Calculated properties

With HSE06, we obtain for Y4GaN3 (#194) a theoretical band gap of 0.00 eV.

With r²SCAN, we obtain for PbCdRu2O7 (Imma) a net moment of 0.00 μB/atom.

With r²SCAN, we obtain for ordered Zn2BeSn1.25Si1.75N6(011) (#1) (remark: may be polar) a surface energy of 1.83 J/m2.

Calculations on GdYBi22Cu8O48 (#5) with r2SCAN+U (remark: the magnetic order is undecided) yield a largest atomic moment of 6.87 μB, a magnetisation of 0.07 T and a lead of parallel spins over the best other order of 0.0 meV per magnetic atom.

With HSE06, we obtain for SrPb2NdGaTi3O12 (P21) (remark: 4f levels left out) a theoretical band gap of 3.50 eV.

Calculations on Sc2SbTe (#166) with r²SCAN yield a net moment of 0.00 μB/atom.

Calculations on Cu2CdSnTe3Se (#8) with r2SCANh yield a theoretical band gap of 0.64 eV.

With r²SCAN, we obtain for Ba5Ta24SiO66 (#1) a density of 7.88 g/cm³ and a cohesive energy of 7.22 eV/atom.

With r²SCAN, we obtain for Fe3Co4Ga (#123) an energy of formation of -0.24 eV/atom.

With r²SCAN, we obtain for NaFe6Co8Sb2 (#123) a mean surface energy of the equilibrium shape of 0.68 J/m², a share of the equilibrium shape on its main form of face of 75 %, a flatness of the equilibrium shape of 5.87, an elongation of the equilibrium shape of 1, a sphericity of the equilibrium shape of 0.58 and a formation energy of a 5 nm particle of -0.018 eV per atom.

Calculations on rutile GeO2 (#136) with r²SCAN yield an electronic permittivity of 4.03, a lowest optical vibration at Γ of 170 cm⁻¹ and a highest vibration at Γ, with the longitudinal shift of 849 cm⁻¹. In experiments on it, the electronic permittivity is 4.4 (along c).

With HSE06, we obtain for SrTh3CN3 (#221) an energy of formation of -1.12 eV/atom.